DFT results

Compound  Symmetry  Case  Theory  Remark  Result  experimental value
Li7Er2V3  P2/m, #10  -  GGA-PBE  -  formation energy 0.40 eV atom⁻¹  -
In6WO12  R-3, #148  -  PBEsol+U  -  cell volume per atom 12.4 Å³/atom  volume = 12.19 Å³/atom (diffraction)
hexagonal GeSb4Te7  P-3m1, #164  +1.2% (0001) biaxial strain  rVV10  without LO-TO splitting  highest phonon wavenumber at q = 0 (without LO–TO splitting) 154 cm^-1  -
CdZn3S4  Pm  -  GGA-PBEsol  -  minimum first-shell distance around Zn 2.294 Å; largest Zn–ligand distance in the first coordination shell 2.355 Å  -
Ni6BSi2  P-62m, #189  -  GGA-PBEsol  -  cell volume per atom 10.0 Å³/atom  volume = 10.38 Å³/atom (diffraction)
Ba2SrTi3O9  Cmmm, #65  at p = 5 GPa  GGA-PBEsol  -  lattice parameter a 5.543 Å; lattice parameter b 16.61 Å; cell length c 3.915 Å; density 5.988 g/cm3; mean nearest-neighbour (NN) spacing 2.113 Å; minimum first-shell distance around Ti 1.945 Å  -
SnPt2Se6  P-3m1, #164  +2% (0001) biaxial strain  r2SCAN+D3(BJ)  -  cell volume per atom 22.9 Å³/atom  -
FeSi-type RuSi  P213, #198  under biaxial strain of +3% in the (001) plane, other dimensions fixed  GGA-PBEsol  -  min. optical phonon freq. at Γ (imag. as negative) 154.8 cm^-1  -
WSe3  P4/ncc, #130  -1% (001) biaxial strain  GFN1-xTB (tight binding)  doubtful: it relaxed to a cell whose proportions differ from the given one's by over 8%  hole effective mass (harmonic mean over directions) 1.110 m₀; strain energy Es 1.750 meV per atom; ⟨σ∥⟩ (tension positive) -1.062 GPa  -
TlSe-type TlInTe2  -  using the TlInSe2 cell parameters  HSE06 hybrid DFT  -  calculated E_gap 0.39 eV  unstrained TlInTe2 (I4/mcm): band gap = 0.86 eV (indirect)
LiAlS2  P3m1, #156  -  DFT-LDA  -  formation energy -1.29 eV atom⁻¹  -
Hf2MoN3  Immm, #71  at p = 12 GPa  r2SCAN meta-GGA  -  D(E) averaged from about 0.2 eV below to about 0.2 eV above EF 0.334 states/eV per atom  -
ordered SrHf0.5Ti0.5O3  P4/mmm, #123  -  GGA-PBEsol  -  lattice parameter a 5.640 Å; cell length c 4.019 Å; density 6.463 g/cm3; mean nearest-neighbour (NN) spacing 2.137 Å; minimum first-shell distance around O 1.941 Å; largest O–ligand distance in the first coordination shell 2.047 Å  -
TaSiCSn  Pmm2, #25  -  GGA-PBEsol  doubtful  D(E) averaged from about 0.2 eV below to about 0.2 eV above EF 0.529 states/eV per atom  -
ordered Zr0.5Ti0.5O2  Pnc2, #30  -  r2SCAN meta-GGA  -  cell volume per atom 11.3 Å³/atom  -
InAuTe  P63/mmc  -  optB88-vdW  -  formation energy -0.12 eV atom⁻¹  -